Computed values

PET-MAD-S 1.6 (machine-learned potential) predicts that AuAlAsI [R3m] (+1.6% (0001) biaxial strain, out-of-plane dimension fixed) has an energy relative to the unstrained cell of 5.114 meV/atom and a mean in-plane stress, positive in tension of 1.732 GPa.
Experimentally, unstrained FeSi (B20, P213) has a Debye temperature of 680 K (from elastic constants). Experimentally, unstrained FeSi (P213) has a C44 of 125.2 GPa (single crystal, 300 K). DFT-PBE predicts that FeSi [P213] (on the lattice of RuSi) has an elastic constant C44 of 80.30 GPa, a largest spin moment on one atom of 1.190 μB, a Poisson's ratio (Hill average) of 0.132, a longitudinal speed of sound in a polycrystal of 5.243 km/s, a transverse speed of sound in a polycrystal of 3.414 km/s and an elastic Debye temperature of 470.7 K.
Measurements on Pb (Fm-3m) find a volume of 30.32 Å³/atom (diffraction). DFT-PBE predicts that diamond cubic Pb has a volume of 44 Å³ per atom.
DFT-PBEsol predicts that CuGaW2O8 [P2] (-3.6% uniaxial strain along [001], other dimensions held) has a calculated smallest direct gap of 0.736 eV.
DFT (r2SCAN) predicts that Li₂PdAu [Fm-3m] has a volume of 14 Å³ per atom.
DFT-PBEsol gives KAlMo₂O₈ [P-3m1] (P = 1.5 GPa) a calculated smallest direct gap of 3.945 eV.
PET-OMAD-S (machine-learned potential) gives CuGaAsCl [I2₁2₁2₁] a lowest optical phonon at the zone centre (negative if imaginary) of 38.71 cm⁻¹.
DFT-PBE gives W4S5Se3 [Cm] (Cm order with 35% unlike pairs) a calculated smallest direct gap of 1.159 eV.
DFT-PBEsol gives PdAg₃Cu₂Sn₂ [Pm] ((100) in-plane biaxial strain of +0.5%) a volume of 16 Å³ per atom.
PBE+D3(BJ) predicts that HfVSe4 [P2/m] (-0.75% biaxial strain in the (100) plane) has a longest distance from Hf to its first shell of neighbours of 2.627 Å and a strain normal to the (100) plane of 0.450 %.
DFT-PBE gives CoNi₃B₂ [Fmm2] ((001) in-plane biaxial strain of -0.75%) a calculated band gap of 0.0 eV.
DFT-PBE gives HfSnSi₂O₈ [P2] an electron effective mass of 0.46 electron masses.
DFT (LDA) gives PtPd₃GeSi₃ [Pm] a density of states within about 0.2 eV of the Fermi level of 0.271 states/eV per atom.
As measured, Nb2O5 (phase not stated) has an electron mass of 3 m_e (density-of-states). GLLB-SC predicts that zeta-Nb₂O₅ has an electron effective mass of 1.57 electron masses.
r2SCAN+rVV10 predicts that BaSrTi₂O₆ [Amm2] (in the BaSrHf₂O₆ lattice) has an electron effective mass of 1.16 electron masses.
PET-OMat-S (machine-learned potential) gives In3AlGa2P6 [P31m] a volume of 24 Å³ per atom.
DFT-PBE gives CdV₂O₆ [C2/m] a calculated smallest direct gap of 2.499 eV.
PET-MAD-S 1.6 (machine-learned potential) gives Nb₃WO₈ [Immm] (P = 5 GPa) a volume of 11 Å³ per atom.
MACE-MPA-0 (machine-learned potential) gives InAl2GaSe6 [R3] a lowest optical phonon at the zone centre (negative if imaginary) of 56.21 cm⁻¹.
PET-OMAD-S (machine-learned potential) predicts that HgZnSnSe2S2 [C2] has a formation energy of -0.4 eV per atom.
When W0.5Mo0.5S2 (alloy, P63/mmc) is measured, the band gap is 1.4 eV (photoluminescence at ambient conditions). B3LYP predicts that ordered W₀.₅Mo₀.₅S₂ [P-6m2] has a calculated band gap of 1.8 eV.
DFT-PBEsol predicts that Cs2SrV4O12 [P4/mmm] has a calculated smallest direct gap of 2.583 eV.
hybrid DFT (HSE06) predicts that In2BAlN4 [I-4] (-1% biaxial strain in the (001) plane) has a calculated smallest direct gap of 2.760 eV.
DFT-PBE predicts that B₂AsSb [P-4m2] has a volume of 16 Å³ per atom.